DFT results

Q: What does GGA-PBEsol give for orthorhombic ordered Na2MgSe0.5S1.5 (Fmm2, No. 42) (uniaxially strained by +4.5% along [010])?
A: The static k value is 7.2.

Q: What does optB86b-vdW give for monoclinic GeCSe4 (Cc, No. 9) (remark: doubtful: it includes the strain energy of another functional's geometry)?
A: The formation energy from the elements is 0.32 eV atom⁻¹.

Q: What does GFN1-xTB (tight binding) give for trigonal TiS2 (titanium disulfide) (P-3m1, No. 164) (+3% (0001) biaxial strain, out-of-plane dimension fixed) (remark: doubtful: it relaxed to a cell whose proportions differ from the given one's by over 8%; without LO-TO splitting)?
A: The highest phonon wavenumber at q = 0 (without LO–TO splitting) is 297 cm-1.

Task: estimate the LDA result for hexagonal manganese vanadium carbide (MnVC2) (P-6m2, No. 187) (uniaxially strained by -3% along [0001]).
Answer: D(E) averaged from about 0.2 eV below to about 0.2 eV above E_F 0.449 states/eV per atom, average band velocity magnitude at E_F 2.386 10⁵ m/s, strain energy 17.75 meV per atom and uniaxial stress (+ tensile, − compressive) -22.41 GPa

Task: estimate the GFN1-xTB (tight binding) result for monoclinic ordered Sn0.5Ge0.5 (Cm, No. 8) ((001) biaxial strain, ε = +1%).
Answer: volume 20.8 Å3/atom

Q: What does GGA-PBE give for monoclinic Sr-Ni-Cd compound Sr2Ni2Cd (C2/c, No. 15)?
A: The formation energy from the elements is -0.11 eV atom⁻¹.

Task: estimate the revPBE result for tetragonal strontium ruthenium niobium oxide (Sr2RuNbO6) (I4/m, No. 87).
Answer: volume 13.0 Å3/atom

Task: estimate the PET-OMat-S (machine-learned potential) result for B1 hafnium carbide (-2.4% (001) biaxial strain, out-of-plane dimension fixed).
Answer: strain energy 28.68 meV per atom and average in-plane stress (σ_xx + σ_yy)/2 (tensile > 0) -16.45 GPa

Task: estimate the GGA-PBE result for tetragonal Ba-La-Bi compound Ba3La2Bi3 (P-4m2, No. 115).
Answer: D(E) averaged from about 0.2 eV below to about 0.2 eV above E_F 1.222 states/eV per atom

Q: What does PW91 give for monoclinic cadmium tin oxide (CdSn3O4) (Cm, No. 8)?
A: The volume is 17.6 Å3/atom.

Task: estimate the SevenNet-0 (machine-learned potential) result for hexagonal Cr2CO (P-6m2, No. 187).
Answer: volume 10.4 Å3/atom

Task: estimate the GGA-PBE result for Ge2STe (Pm) (-0.8% biaxial strain in the (001) plane) (remark: doubtful: the gap is so narrow that the bands may be crossed or inverted).
Answer: calculated E_g 0.11 eV

Q: What does GFN1-xTB (tight binding) give for InN (F-43m)?
A: The B_0 is 78 GPa.
In the lab, InN (wurtzite, P63mc) shows a bulk modulus of 125 GPa (X-ray diffraction).

Q: What does vdW-DF give for hexagonal niobium tungsten sulfide (NbWS4) (P-6m2, No. 187)?
A: The volume is 20.5 Å3/atom.

Task: estimate the GGA-PBEsol result for hexagonal ordered YIn0.5Ga0.5O3 (P-6m2, No. 187) (uniaxially strained by +2% along [1-100]).
Answer: mean transverse strain ε_trans -0.692 %

Q: What does GGA-PBE give for tetragonal copper manganese antimonide (CuMnSb) (I-4m2, No. 119)?
A: The D(E) averaged from about 0.4 eV below to about 0.4 eV above E_F is 0.376 states/eV per atom and the maximum site-projected spin moment is 3.806 Bohr magnetons.
In the lab, CuMnSb (cubic half-Heusler, F-43m) shows an ordered moment of 3.95 μB (for Mn).

Task: estimate the HSE06@PBE result for beta-germanium nitride (uniaxially strained by +3.6% along [1-100]).
Answer: calculated E_g 3.35 eV

Q: What does GGA-PBEsol give for trigonal ordered ZnS0.5Se0.5 (P3m1, No. 156) ((0001) biaxial strain, ε = +1.6%)?
A: The m_h* (harmonic average over directions) is 0.330 m₀, the strain energy is 4.253 meV per atom and the average in-plane stress (σ_xx + σ_yy)/2 (tensile > 0) is 2.159 GPa.

Task: estimate the r²SCAN result for tetragonal magnesium lead fluoride (MgPbF6) (P4/mmm, No. 123) (under an applied pressure of 1.5 GPa).
Answer: cell parameter a 4.145 Å, lattice parameter c 8.050 Å, crystallographic density D_x 4.147 g/cm3, average nearest-neighbour interatomic distance 2.041 Å, shortest bond length from Pb to its first coordination sphere 2.018 Å and longest Pb–X distance (X = first-shell neighbor) 2.073 Å

Q: What does PBE+D3(BJ) give for monoclinic H2CdGeO4 (Pm, No. 6)?
A: The CBM effective mass is 0.26 m₀.

Task: estimate the r2SCAN0 result for triclinic ordered Hf0.5Zr0.5SiO4 (P1, No. 1).
Answer: calculated E_g (direct) 7.359 eV

Task: estimate the r²SCAN result for Al2SiO5 (Cmcm).
Answer: volume 9.2 Å3/atom
Experiment gives Al2SiO5 (P-1) a volume of 9.13 Å³/atom (diffraction).

Task: estimate the GGA-PBEsol result for trigonal Cd6SeTe5 (P3m1, No. 156).
Answer: formation energy from the elements -0.40 eV atom⁻¹

Q: What does GGA-PBEsol give for orthorhombic Fe-Co-Cu compound Fe2CoCu (Pmmm, No. 47) (in the Fe2CoPd lattice)?
A: The average nearest-neighbour interatomic distance is 2.522 Å and the avg. NN distance at the Cu site (12 neighbors) is 2.604 Å.